monoclinic NaOH (P2₁/m) / mBJ / computed widest gap in the density of states around EF 6.877 eV / computed ε(lowest unoccupied) − ε(highest occupied) 6.877 eV
1T-HfS₂ (P-3m1), isolated sheet, 1L / DFT-LDA / electron affinity (EA) 5.48 eV
F1 Li2 (P-3m1) / DFT (PBEsol) / cell volume per atom 12.0 A^3/atom
B4 La1 Ru6 Y1 (P6/mmm) / RPBE (remark: doubtful: it includes the strain energy of another functional's geometry) / E_form -0.40 eV atom⁻¹
Cl1 N1 Ti2 (P-6m2), C_N defect, 1-in-9 replacement / DFT-LDA / average DOS within approximately ±0.4 eV of the Fermi level 0.610 states/eV per atom
Ge2 Hf1 O8 Ti1 (Immm) / DFT (PBEsol) / static εr 33.1
C3 Ta1 Zr2 (P-3m1), (10-10) slab, film thickness 8.4 Å / r2SCAN meta-GGA / work function φ 3.58 eV
PdCoO₂ delafossite / PET-MAD-S 1.6 (machine-learned potential) / cell volume per atom 10.2 A^3/atom
Cs4SnGeICl11 (Cm) / PET-OMAD-S (machine-learned potential) / cell volume per atom 31.5 A^3/atom
Nb3W (Fm-3m) / r2SCAN meta-GGA / cell volume per atom 17.5 A^3/atom
rhombohedral BaTiO₃, V_Ti (q = 0) defect, 35-atom supercell at +1.2% (0001) epitaxial strain / DFT (PBE) / average outward displacement of the defect's nearest neighbors 0.346 Å / maximum displacement of a host atom from its unrelaxed position 0.360 Å
NiAuSn2 (P-3m1), (11-20) surface, 4.2 Å film / r2SCAN meta-GGA (remark: doubtful: it includes the strain energy of another functional's geometry) / γ_surf 0.84 J/m2
M'-YTaO₄ (P2/c), (010) slab, film thickness 5.4 Å / HSE06@PBE / ionisation energy 8.90 eV
Co1 Fe1 Ni2 (P4mm) / PET-OMat-S (machine-learned potential) / E_form -0.02 eV atom⁻¹
ordered Ge₀.₅Si₀.₅O₂ (P2₁/c), (010) slab, film thickness 6.6 Å / HSE06@PBE / electron affinity (EA) 5.23 eV
C1 Mo3 P2 (R32), S_C defect, 1-in-4 replacement / DFT (PBEsol) / a-axis length 5.440 Å / lattice constant c 9.242 Å / avg. dopant–NN distance (6 neighbors) 2.427 Å / relative change in volume per atom 2.519 %
ordered CdSe₀.₈S₀.₂ (F222) / DFT (PBE) / a-axis length 6.148 Å / b 6.150 Å / lattice constant c 30.72 Å / calculated density 5.205 g cm⁻³ / average nearest-neighbor distance ⟨dNN⟩ 2.653 Å / mean bond length at the S site for 4-fold coordination 2.593 Å
CuAl3 (Pm-3m), (111) surface, 6.7 Å film / DFT-LDA (remark: doubtful: it includes the strain energy of another functional's geometry) / γ_surf 0.95 J/m2
La1 Rh1 Sb1 (P-62m) / r2SCAN meta-GGA / computed energy gap 0.00 eV [measured: La1 Rh1 Sb1 (Pnma): band gap = 0 eV (a metal, no gap)]
hcp Mg (P63/mmc), (0001) surface, 10.3 Å film / DFT (PBEsol) / work function φ 3.80 eV [measured: work function = 3.84 eV (hcp, (0001) face)]
ordered Ta₀.₅Nb₀.₅Ru (P4/mmm), Hf_Ta defect, 1-in-8 replacement / r2SCAN meta-GGA / average DOS within approximately ±0.4 eV of the Fermi level 0.782 states/eV per atom
anatase HfO2 (I41/amd), (110) surface, 5.6 Å film / DFT (PBEsol) / γ_surf 1.66 J/m2
Ir1 Nb1 Ta2 (Fm-3m), V_Ir (q = 0) defect, 32-atom supercell, elemental reference states / r2SCAN meta-GGA / E_f 5.16 eV
Br1 O2 Pb1 Sb1 (I4mm), (100) slab, film thickness 7.9 Å / HSE06@PBE / computed minimum direct band gap 2.879 eV [measured: bulk Br1 O2 Pb1 Sb1 (alloy, I4/mmm): band gap = 2.67 eV (UV/Vis diffuse reflectance)]